With r²SCAN, we obtain for La₂Pt₂Zn₃ in C2/m a volume of 21 Å^3/atom. Calculations on Ag₃Mg₂Sc₂ in R-3m with r²SCAN yield a volume of 21 Å^3/atom. Calculations on Mg₂Pd₅Si₂Sn in P4/mbm with r²SCAN yield a volume of 16 Å^3/atom. Calculations on Mg4Ni in Ibam with r²SCAN yield a volume of 20 Å^3/atom. Calculations on TlPaBr6 in C2/m with r2SCAN+rVV10 yield a volume of 37 Å^3/atom. With r2SCAN+rVV10, we obtain for Br₅Rb₂Sb in I4mm a volume of 36 Å^3/atom. Calculations on Ga₈Pd₃Sr₃ in C2/m with r²SCAN yield a volume of 20 Å^3/atom. Experimentally, NaMgH3 (Pnma) has a volume of 11.38 Å³/atom (diffraction). Calculations on NaMgH3 in Pnma with r²SCAN yield a volume of 11 Å^3/atom.